Calculated properties

crystal	space group	system	experiment	theory	remark	result
barium neodymium vanadium oxide BaNdV2O5	P4/mmm	-	-	MACE-MPA-0 (machine-learned potential)	-	B_0 121 GPa
beryllium cadmium telluride BeCd5Te6	P3m1	ε_biax = -1.2% in the (11-20) plane	-	DFT-HSE06	-	theoretical electronic band gap 1.73 eV
niobium chromium nitride Nb3CrN4	R-3m	fixed Hf3CrN4 cell	-	SCAN+rVV10	-	theoretical electronic band gap 0.00 eV
nickel cobalt germanide NiCoGe	I4mm	-	-	DFT-r2SCAN	-	near-Fermi-level density of states (DOS, window half-width ≈ 0.2 eV) 0.664 states/eV per atom; avg. Fermi velocity v_F 4.114 10⁵ m/s; spin polarization near the Fermi level -35.83 %; highest spin magnetic moment among all atomic sites 1.258 μ_B
B19 MoRh	-	uniaxially strained by +1.2% along [100]	-	DFT-r2SCAN	-	near-Fermi-level density of states (DOS, window half-width ≈ 0.2 eV) 0.762 states/eV per atom; avg. Fermi velocity v_F 5.333 10⁵ m/s; E_strained − E_unstrained 2.966 meV per atom; σ_uniaxial (tensile > 0) 5.239 GPa
RbMgCrI6	P312	-	-	DFT-HSE06	-	mean atomic volume 43.2 Å^3/atom
BaTaSbO6	P312	-	-	HLE17	-	theoretical electronic band gap 3.16 eV
Y3GaO6	R3	-	Y3GaO6 (Cmc21): band gap 5.49 eV (powder, UV-visible absorption)	DFT-HSE06	-	theoretical electronic band gap 5.91 eV
Sn7S6Se	R-3	+2.25% biaxial strain in the (11-20) plane	-	HSE03	-	theoretical electronic band gap 0.00 eV
titanium ruthenium arsenide TiRuAs	P-62m	-	-	DFT-r2SCAN	-	near-Fermi-level density of states (DOS, window half-width ≈ 0.2 eV) 0.724 states/eV per atom
ordered Hf0.75Ti0.25O2	Cmmm	-	-	DFT-HSE06	doubtful: it includes the strain energy of another functional's geometry	ΔH_f -3.37 eV per atom
Ga7AlTe3Se5	P3m1	ε_biax = -1.5% in the (0001) plane	-	rev-vdW-DF2	-	mean atomic volume 26.5 Å^3/atom